DFT results

Task: estimate the HSE06 result for cassiterite (tin(IV) oxide).
Answer: calculated Eg^dir 2.337 eV
In experiments on SnO2 (P42/mnm), the band gap is 3.7 eV (rutile, 0 K).

Q: What does PBEsol give for ordered Ga0.5In0.5P (space group P3m1, #156)?
A: The calculated Eg^dir is 0.598 eV.
As measured, Ga0.5In0.5P (alloy, F-43m) has a band gap of 1.85 eV (direct).

Q: What does revPBE give for silicon(IV) oxide (SiO2) (space group P6222, #180) (+1.5% biaxial strain parallel to (10-10))?
A: The calculated Eg^dir is 5.928 eV.
Experimentally, unstrained SiO2 (P42/mnm) has an optical gap of 8.75 eV (single crystal, 290 K, optical absorption threshold).

Task: estimate the HSEsol result for zinc monoxide (ZnO).
Answer: calculated Eg^dir 2.389 eV
When it is measured, the band gap is 3.3 eV (298 K).

Q: What does PBEsol give for InN3Sc2 (space group C2/m, #12)?
A: The calculated Eg^dir is 1.133 eV.

Q: What does HSEsol give for Al4As4GaP (space group R3m, #160) (+2% biaxial strain parallel to (0001))?
A: The calculated Eg^dir is 1.706 eV.

Q: What does HSE06@PBE give for K2BiAsSnS6 (space group P3) (+3% biaxial strain in the (0001) plane)?
A: The calculated Eg^dir is 1.980 eV.

Q: What does HSE06@PBE give for ordered RuGe0.5Si0.5 (space group P21, #4) (uniaxially strained by +1.6% along [001]) (remark: doubtful: the k-points may have missed a band edge, or a crossing of bands)?
A: The calculated Eg^dir is 0.451 eV.
In the lab, unstrained RuGe0.5Si0.5 (alloy, P213) shows a band gap of 0.2 eV (electrical transport).

Q: What does LDA give for hexagonal diamond Si (space group P63/mmc)?
A: The calculated Eg^dir is 0.973 eV.
As measured, Si (diamond, Fd-3m) has a smallest direct gap of 3.4 eV (approximate).

Task: estimate the PBEsol result for Al6GaN7 (space group R3m, #160) (+1% biaxial strain parallel to (0001)).
Answer: calculated Eg^dir 3.153 eV

Task: estimate the PBE result for defect chalcopyrite cadmium selenogallate (-0.5% biaxial strain parallel to (001)).
Answer: calculated Eg^dir 1.329 eV
Experiment gives unstrained CdGa2Se4 (I-4) a smallest direct gap of 2.41 eV (optical absorption).

Q: What does WC give for Ag2AlGaSe4 (space group I-4, #82)?
A: The calculated Eg^dir is 0.668 eV.

Task: estimate the HSE06@PBE result for AlGaIn2O6 (space group P-6m2, #187) (uniaxially strained by +1.6% along [0001]).
Answer: calculated Eg^dir 3.694 eV

Q: What does r²SCAN give for Al7As6Sb (space group I-4m2, #119)?
A: The calculated Eg^dir is 1.466 eV.

Task: estimate the HSE06@PBE result for CsCl-type rubidium chloride.
Answer: calculated Eg^dir 6.527 eV
As measured, RbCl (Fm-3m) has a band gap of 8.5 eV.

Q: What does r²SCAN give for LuO3Y (space group P-3m1, #164)?
A: The calculated Eg^dir is 5.158 eV.

Q: What does HSE03 give for Ge2InSbTe5 (space group P3m1, #156)?
A: The calculated Eg^dir is 0.706 eV.

Q: What does HSE06@PBE give for Bi2ClO4Y (space group P4/mmm, #123) (uniaxially strained by +1.5% along [001])?
A: The calculated Eg^dir is 2.915 eV.

Q: What does HSE06@PBE give for AgF3Li2 (space group C2/m, #12)?
A: The calculated Eg^dir is 4.110 eV.

Task: estimate the HSE06 result for a 2D sheet of titanium disulphide (TiS2).
Answer: calculated Eg^dir 1.044 eV

Task: estimate the HSE06@PBE result for B2F8LiNa (space group Amm2, #38) (+1% biaxial strain parallel to (010)).
Answer: calculated Eg^dir 10.62 eV

Task: estimate the PBEsol result for Ca2F6Sr (space group I4/mmm, #139).
Answer: calculated Eg^dir 7.129 eV

Task: estimate the PBEsol result for CdGeMgO6Zr (space group R3, #146).
Answer: calculated Eg^dir 3.080 eV

Q: What does GW (G0W0@PBE) give for rutile magnesium difluoride?
A: The calculated Eg^dir is 11.50 eV.
When it is measured, the optical gap is 11.8 eV (single crystal).

Q: What does GW (G0W0@PBE) give for O4SbTa (space group Cmmm, #65)?
A: The calculated Eg^dir is 1.423 eV.
In experiments on O4SbTa (Pna21), the band gap is 3.7 eV (powder, diffuse reflectance).

Task: estimate the r²SCAN result for O5SSn2 (space group C2/m, #12).
Answer: calculated Eg^dir 3.180 eV

Task: estimate the rev-vdW-DF2 result for Al2LaO6Sc (space group P4/mmm, #123).
Answer: calculated Eg^dir 2.450 eV

Q: What does WC give for cubic bismuth(III) fluoride?
A: The calculated Eg^dir is 4.100 eV.

Q: What does PBEsol give for Pb3SSe2 (space group I4/mmm, #139)?
A: The calculated Eg^dir is 0.149 eV.

Q: What does LAK give for sodium indate (NaInO2) (space group R-3m, #166) (uniaxially strained by +2% along [11-20])?
A: The calculated Eg^dir is 2.871 eV.
Measurements on unstrained NaInO2 (R-3m) find a band gap of 3.9 eV (powder).

Task: estimate the HSE06 result for Ga3O14Si2Sr3Ta (space group P321, #150).
Answer: calculated Eg^dir 5.897 eV

Q: What does PBE0@PBE give for C4HfSn3 (space group P-43m, #215)?
A: The calculated Eg^dir is 3.546 eV.